First-principles data

OsPtAl2 (P4/mmm) by r2SCAN → mean atomic volume 14 Å³ per atom
Zn8Cu9La2 (R-3m, #166) by r2SCAN → mean atomic volume 15 Å³ per atom
WRuKO6 (Ima2, #46) by r2SCAN+U → mean atomic volume 15 Å³ per atom
BaFe(CO3)2 (R-3) by r2SCAN → mean atomic volume 12 Å³ per atom
strontium gallium tantalate (I4/m, #87) by r2SCANh → mean atomic volume 12 Å³ per atom; vs lab value: volume 12.27 Å³/atom (298 K, diffraction)
KAgTe (Cmme) by r2SCAN → mean atomic volume 39 Å³ per atom
PtRhGd2 (Fm-3m, #225) by r2SCAN → mean atomic volume 21 Å³ per atom
Fe2RhSi (P42/mmc) by r2SCAN → mean atomic volume 12 Å³ per atom
ordered BiBr0.5Cl2.5 (P21/m, #11) by PBE → mean atomic volume 42 Å³ per atom
ordered Ta0.75Nb1.25N3 (Pm, #6) by r2SCAN → mean atomic volume 10 Å³ per atom
BeTaB (P-62m, #189) by PBE → mean atomic volume 10 Å³ per atom
CuFeCl4 (P-42c) by PBE → mean atomic volume 27 Å³ per atom
VCrLi2O4 (P2/m, #10) by r2SCAN+U → mean atomic volume 9 Å³ per atom
BeAs2O6 (I-42m, #121) by r2SCAN → mean atomic volume 17 Å³ per atom
millerite-type nickel(II) selenide by r2SCAN → mean atomic volume 16 Å³ per atom; vs lab value: NiSe (P63/mmc): volume 15.55 Å³/atom (diffraction)
TlCsTe3 (P21/c, #14) by r2SCAN+rVV10 → mean atomic volume 42 Å³ per atom
PtNiTbGe (P21/c, #14), spin-paired calculation by PBE → mean atomic volume 17 Å³ per atom
ZrSnS4 (P2/m) by r2SCAN+rVV10 → mean atomic volume 23 Å³ per atom
SrAg2TlTe4 (I4mm, #107) by r2SCAN+rVV10 → mean atomic volume 29 Å³ per atom
Cd4BaNa (F-43m, #216) by r2SCAN → mean atomic volume 28 Å³ per atom
NaB2F7 (C2, #5), spin-paired calculation by PBE → mean atomic volume 14 Å³ per atom
MnNi2LiO4 (P1, #1) by PBE+U → mean atomic volume 10 Å³ per atom
TcTaTi (I4mm, #107) by r2SCAN → mean atomic volume 16 Å³ per atom
Al2Fe3Si4 (Cmcm, #63) by PBE → mean atomic volume 12 Å³ per atom; vs lab value: volume 12.81 Å³/atom (293 K, diffraction)